DFT results

- W₂IrPtNi₂ (P4mm, No. 99), with the lattice vectors of W₂CoPtNi₂: HLE17 (remark: doubtful) near-Fermi-level density of states (DOS, window half-width ≈ 0.2 eV) 0.935 states/eV per atom
- Ti₃MoSe₆ (R3̄, No. 148): r2SCAN meta-GGA magnetization M 0.27 μB/atom
- CsTl₂NbSe₄ (I4̄2m, No. 121): r2SCANh calculated band-gap energy 3.04 eV
- TaCo (P4/nmm, No. 129): PET-OMat-S (machine-learned potential) atomic volume 14.4 Å^3/atom
- BaCaTi₂O₆ (Amm2, No. 38), (010)-plane biaxial strain: +3%, cell clamped out of plane: DFT (PBEsol) reciprocal of the direction-averaged inverse hole effective mass 1.381 m₀, ΔE vs. the undeformed cell 19.88 meV per atom, average of the two in-plane principal stresses (tension taken as positive) 8.349 GPa
- orthorhombic antiperovskite Sr₃SiO, strained +1.5% in shear between [100] and [010]: mBEEF calculated band-gap energy 0.82 eV; vs expt.: unstrained Sr3SiO (Pnma): band gap 0.84 eV (powder, diffuse reflectance)
- Ti2Sn (P63/mmc), +3% uniaxial strain along [11-20], other dimensions held: r2SCAN meta-GGA near-Fermi-level density of states (DOS, window half-width ≈ 0.2 eV) 0.520 states/eV per atom, ΔE vs. the undeformed cell 10.95 meV per atom, uniaxial stress σ (positive in tension) 6.162 GPa
- NaSrSbCl₆ (P312, No. 149): BLYP (remark: doubtful) reciprocal of the direction-averaged inverse hole effective mass 1.440 m₀
- CoNiAgCu (Pmm2, No. 25), uniaxially strained by +1% along [001]: DFT-LDA magnetization M 0.46 μB/atom
- RuNi₅Cu₄ (P4/mmm, No. 123): PET-OMat-S (machine-learned potential) (remark: without LO-TO splitting) ω_max(Γ) 278 cm-1
- B₂PAs (I4̄2d, No. 122): DFT (PBEsol) elastic modulus C33 310.1 GPa, elastic modulus C44 168.2 GPa, Hill-averaged Poisson ratio 0.144, empirical-model Hv 21.89 GPa, vL (polycrystal) 9.084 km/s, transverse elastic wave velocity in the polycrystal 5.859 km/s
- LiCdBN₂ (I4̄m2, No. 119): HSEsol (remark: without LO-TO splitting) ω_max(Γ) 1727 cm-1